Computed values

MgBeSiO4 [P21/c], no spin; r2SCAN meta-GGA; D_calc 3.05 g cm⁻³; E_coh per atom 5.91 eV atom⁻¹
hexagonal Ge2Te3 [P6_3/mmc, #194]; rev-vdW-DF2; V/N 28 Å³/atom
cubic BiRhSe [P2_13, #198], temperature: 600, carriers: electrons, doping: 19; strained cells' stresses (r2SCAN+rVV10); longitudinal elastic constant supplied to AMSET 203 GPa
orthorhombic Rb3As9P2 [Pbcn, #60]; r2SCAN+rVV10; D_calc 3.72 g cm⁻³; E_coh per atom 2.99 eV atom⁻¹
orthorhombic HfSnO4 [Cmmm, #65], temperature: 300, grain: 20, mass of: Sn, mass: 178.5; Boltzmann equation in the hybrid HSE06, with Sn's mass set to 178.5; relative coherence contribution to the lattice thermal conductivity at 300 K (BTE, HSE06, mass of one element modified) 0.97 %; relative contribution of four-phonon processes to the scattering of heat-carrying modes at 300 K, from the HSE06 Boltzmann transport equation with the atomic mass of one element modified 3.4 %; κ_L-weighted median phonon MFP at 300 K (HSE06 BTE, one element's atomic mass modified) 77.0 nm; κ_lat(300 K) along the a axis from the BTE with HSE06 force constants and mass substitution on one element 27.86 W m⁻¹ K⁻¹; κ_L along b at 300 K (BTE, HSE06, one element's mass modified) 28.53 W m⁻¹ K⁻¹; κ_lat,c (300 K, BTE, HSE06, mass substitution on one element) 48.15 W m⁻¹ K⁻¹
cubic Ba3BiN6 [Pm-3, #200]; r2SCAN meta-GGA; transport spin polarisation P_t (negative for minority spin) 0.00 %; smallest principal plasma frequency 0.89 eV; maximum directional plasma frequency ω_p,max 0.89 eV; ρ_0λ 89.4 10⁻¹⁶ Ω m²; best-axis ρλ product 89.4 10⁻¹⁶ Ω m²; (ρλ)_max (worst axis) 89.4 10⁻¹⁶ Ω m²
rhombohedral ThMn3NiP12 [R-3, #148]; r2SCAN meta-GGA; G-modulus 121 GPa; tensile modulus 287 GPa
orthorhombic Cs2Hg2ZnSnSb4 [C222, #21], start: r²SCAN; G0W0@r2SCAN; minimum direct band gap E_g (G0W0 on r2SCAN) 0.83 eV; G₀W₀/r²SCAN gap difference E_g(direct) − E_g(fundamental) 0.00 eV
Pb6ZrO8 [P21/c]; r2SCAN with the gap of HSE06, with independent particles; k (film, λ = 248 nm) 1.78; refractive index n of the film at 248 nm 2.65
rhombohedral Ti2W3Re2Os(0001) [R-3m, #166]; r2SCAN meta-GGA; surface energy 3.3 J/m2
trigonal LaBi6Se2 [P-3m1, #164]; r2SCAN+rVV10; D_calc 8.48 g cm⁻³; decomposition energy (negative if stable) 69 meV/atom; E_coh per atom 3.39 eV atom⁻¹; electronic DOS g(E_F) 0.31 per eV per atom
Pb12Bi2Se15 [Cmcm], (001) surface; r2SCAN+rVV10; surface energy 0.3 J/m2
rhombohedral TaV3O6 [R3, #146]; r2SCAN+U; D_calc 6.59 g cm⁻³; decomposition energy (negative if stable) -15 meV/atom
cubic Mg31ZnO32 [Pm-3m, #221]; r2SCAN meta-GGA; magnetic moment per atom 0.0 μB/atom
orthorhombic Ag2HgTiS4 [Pmn2_1, #31]; HSE06 hybrid DFT; calculated smallest direct gap 2.01 eV
rhombohedral NOF3(01-12) [R3m, #160]; r2SCAN+rVV10; surface energy 0.1 J/m2
Ag2Hg [Immm], (101) surface; r2SCAN+rVV10; workfunction 4.6 eV
cubic BaCeAs2 [Fd-3m, #227]; r2SCAN meta-GGA; G-modulus 32 GPa; tensile modulus 80 GPa
Cs2RbBiTe3 [Pnma], (120) surface; r2SCAN+rVV10 (remark: perhaps lowered by a distortion); surface energy 0.2 J/m2
SrSnS2 [Pm], wavelength: 580, thickness: 500, diameter: 5, bias: 0, gap: HSE06, bands: semilocal; a photodiode's simulation (drift-diffusion, with HSE06's gap and AMSET on r2SCAN's bands); photodetector bandwidth 14.45 GHz; quantum efficiency η at λ = 580 nm 100 %; bandwidth-efficiency product (BEP) 14.42 GHz; saturation current density J_sat 1765.5 A/cm²
Heusler Rh2MnSn; r2SCAN meta-GGA; V/N 15 Å³/atom [expt.: volume = 15.20 Å³/atom (diffraction)]
orthorhombic Rb2TiAs2 [Ibam, #72]; r2SCAN+rVV10; ε_s 15
tetragonal AgCl2(101) [I4_1/amd, #141]; r2SCAN+rVV10; workfunction 7.0 eV
orthorhombic SnTe [Pnma, #62]; r2SCAN meta-GGA; G-modulus 13 GPa; tensile modulus 31 GPa [expt.: SnTe (Fm-3m): shear modulus = 19.7 GPa (ultrasonic pulse echo), Young's modulus = 51.2 GPa (ultrasonic pulse echo)]
cubic Rb3Bi4O12 [Im-3m, #229]; r2SCAN meta-GGA (remark: the magnetic order is undecided); magnetic moment per atom 0.1 μB/atom
hexagonal HfTaP2 [P6_3/mmc, #194]; r2SCAN meta-GGA; G-modulus 77 GPa; tensile modulus 202 GPa
Y2CrO5 [Pnma]; r2SCAN meta-GGA; V/N 13 Å³/atom
tetragonal Ag2CuTaS4(100) [P-42m, #111]; r2SCAN meta-GGA (remark: may be polar); surface energy 0.6 J/m2
TaCrB2 [Amm2]; r2SCAN meta-GGA; G-modulus 206 GPa; tensile modulus 502 GPa
orthorhombic K3CuO2 [Ibam, #72]; r2SCAN+U; D_calc 2.99 g cm⁻³; decomposition energy (negative if stable) 82 meV/atom
monoclinic Ba2MgO3 [C2/c, #15]; r2SCAN meta-GGA; D_calc 5.43 g cm⁻³; decomposition energy (negative if stable) 31 meV/atom; E_coh per atom 5.18 eV atom⁻¹
monoclinic CaB2O4 [C2/c, #15], temperature: 300; HSE06 hybrid DFT; fractional four-phonon scattering rate Γ_4/Γ_tot of heat-carrying phonons at 300 K from the HSE06 Boltzmann transport equation (BTE) 15.5 %; κ-weighted median phonon MFP (HSE06, BTE, 300 K) 4.3 nm